Simulation summary

Al₃PN₂ (Cmc2₁, no. 36), [001] axis strained uniaxially by -1.5%; DFT-PBE; electron effective mass: 0.38 m0
ordered Ge₀.₂Si₀.₈ (C2/m, no. 12); DFT-PBE (remark: doubtful); electron effective mass: 0.28 m0
GeSi2 (C2/c); DFT-PBE (remark: doubtful); electron effective mass: 0.30 m0
Pb₄Sb₂S₅Te₂ (R3̄m, no. 166), [11̄00] axis strained uniaxially by -2.4%; r²SCAN+rVV10 (remark: doubtful); electron effective mass: 0.13 m0
Cs₄RhAuC₄ (P3̄m1, no. 164); DFT-PBE; electron effective mass: 0.41 m0
TiSiC2 (Cm), on the lattice of HfSiC2; TPSS; electron effective mass: 0.97 m0
SnSSe, 2D sheet, εyy = +2.25%, other strain components zero, y in-plane and ⊥ shortest lattice vector; DFT-PBE; electron effective mass: 0.37 m0
open-framework silicon (Si24), biaxially strained by +1.5% in the (100) plane; DFT-PBEsol; electron effective mass: 0.28 m0; vs observed: unstrained Si (Fd-3m): electron mass = 0.26 mₑ (a conductivity mass)
layered Li₂MnO₃, [010] axis strained uniaxially by -1.6%; DFT (LDA) (remark: doubtful); electron effective mass: 3.12 m0
AlBN₂ (P4̄m2, no. 115), biaxially strained by -2% in the (100) plane; PBEsol+D3; electron effective mass: 0.42 m0
ZrGe₂O₆ (C222, no. 21); DFT-PBE; electron effective mass: 0.88 m0
NaGaSTe (R3m); revPBE+D3(BJ); electron effective mass: 0.14 m0
ordered AlAs₀.₂₅Sb₀.₇₅ (I4̄2m, no. 121); PBE+D3(BJ); electron effective mass: 0.18 m0
HfSi3O8 (C2), on the lattice of GeSi3O8; DFT-PBEsol; electron effective mass: 0.55 m0
BAl₃As₄ (Amm2, no. 38), biaxially strained by -1.5% in the (100) plane; DFT-PBEsol; electron effective mass: 0.18 m0
ordered PbS₀.₇₅Te₀.₂₅ (Cm, no. 8); DFT-PBEsol; electron effective mass: 0.45 m0